Computed values

The (001) surface of Pd7Cu4In [P-1] (19.8 Å film) was studied in r2SCAN, where its mean distance to the closest neighbouring atom equals 2.634 Å, its z_max − z_min of the slab's atomic positions equals 17.87 Å and its shortest interatomic distance d_min equals 2.602 Å.

Within LC-ωPBE, Zn4STe3 [Cm] is found to have a calculated bandgap energy of 5.95 eV.

alpha-CV₂(110) (3.5 Å film) was studied in PBEsol, where its DOS within ~0.2 eV of EF equals 0.883 states/eV per atom.

ZrSSe [P2/m] was studied in HISS, where its calculated bandgap energy equals 1.49 eV. In the lab, ZrSSe (alloy, P-3m1) shows a band gap of 1.32 eV (optical absorption).